DFT results

formula  space group  case  experiment  method  remark  result
HgBeCrF4  P4/n  -  -  r²SCAN  -  formation energy -2.63 eV/atom
Li₄CrV₃O₈  No. 12  -  -  r2SCAN+U  the magnetic order is undecided  largest atomic moment 2.38 μB; magnetisation 0.25 T; lead of parallel spins over the best other order -45 meV per magnetic atom
ScAuGa  No. 62  -  -  r²SCAN  -  net magnetic moment 0.00 μB/atom
V₅GaAl₂  No. 25  -  -  GGA-PBE  -  calculated band gap 0.00 eV
TlCuO  No. 139  -  -  r²SCAN  -  calculated band gap 0.45 eV
Lu2NbO5(OH)  Pc  -  -  r²SCAN  -  density 7.98 g/cm³; energy above competing phases 26 meV/atom; cohesive energy 6.61 eV/atom
CaCdC  No. 216  -  -  r²SCAN  -  density 4.73 g/cm³; cohesive energy 2.45 eV/atom; states at Fermi level 0.006 per eV per atom
La3Th4Pt3  P63mc  -  -  r²SCAN  -  density 10.97 g/cm³; energy above competing phases 21 meV/atom; cohesive energy 6.06 eV/atom; states at Fermi level 0.99 per eV per atom
CaMnSi  I4/mmm  -  -  r²SCAN  -  formation energy -0.42 eV/atom
LiMnGeF₇  No. 147  -  -  r2SCAN+rVV10  -  volume 11.0 Å³/atom
Cs₄RhO₄  No. 87  -  -  r²SCAN  -  net magnetic moment 0.00 μB/atom
Sc₂BrCl₂  No. 12  -  -  HSEsol  -  calculated least direct gap 1.21 eV; density 3.35 g/cm³; energy above competing phases 25 meV/atom
Cu₂FeSiSe₄  No. 121  -  -  r²SCAN  -  density 5.19 g/cm³; cohesive energy 3.78 eV/atom
SrNi₂In₃  No. 191  -  -  GGA-PBE  -  net magnetic moment 0.00 μB/atom
LiGdCd₂  No. 123  -  -  r²SCAN  -  volume 24.2 Å³/atom
CuBe₃  No. 194  -  -  GGA-PBE  -  volume 8.9 Å³/atom
MgHg₃Se₄  No. 121  -  -  r2SCAN+rVV10  -  density 6.93 g/cm³; energy above competing phases 36 meV/atom; cohesive energy 2.38 eV/atom
CsNaV₂O₆  No. 2  -  -  r²SCAN  -  volume 17.4 Å³/atom
NiFe₅O₈  No. 166  element: Fe  -  PBEsol+U+V (U and V by linear response)  -  largest moment of an atom by PBEsol+U+V 3.90 μB
Sr₂CoO₄  No. 65  -  -  r2SCAN+U  -  density 5.42 g/cm³
Ba₄(Se₂)(SeH)₂F₄  No. 139  -  -  r2SCAN+rVV10  -  formation energy -2.50 eV/atom
MnNi  No. 62  -  -  r²SCAN  -  density 7.92 g/cm³; energy above competing phases 88 meV/atom; cohesive energy 4.14 eV/atom; states at Fermi level 0.41 per eV per atom
TiCo3B2  P6/mmm  no spin  -  GGA-PBE  -  volume 9.8 Å³/atom
CaCu5-type YCu5  P6/mmm  -  volume = 14.76 Å³/atom (diffraction)  r²SCAN  -  volume 14.5 Å³/atom
YNi₄CuSi₃  No. 63  -  -  r²SCAN  -  volume 13.4 Å³/atom
LiBaVO₄  No. 12  -  -  r²SCAN  -  density 4.33 g/cm³; cohesive energy 5.66 eV/atom
Rb2CrCl4  I4/mmm  -  Rb2CrCl4 (phase not stated): density = 2.91 g/cm³  r2SCAN+U  -  density 2.97 g/cm³; energy above competing phases 13 meV/atom; states at Fermi level 0.10 per eV per atom
KZn₂As₂  No. 164  -  -  r²SCAN  -  net magnetic moment 0.00 μB/atom
VRe₂O₈  No. 164  -  -  r2SCAN+rVV10  -  exfoliation energy 30.8 meV/Å²
CsYS₂  No. 166  -  -  DD-r2SCANH with spin-orbit coupling  -  calculated band gap 3.75 eV
LiScTe2  P-3m1  -  -  HSE  -  calculated least direct gap 1.30 eV
NaLuCdF₆  No. 143  -  -  PBE0  -  calculated band gap 8.06 eV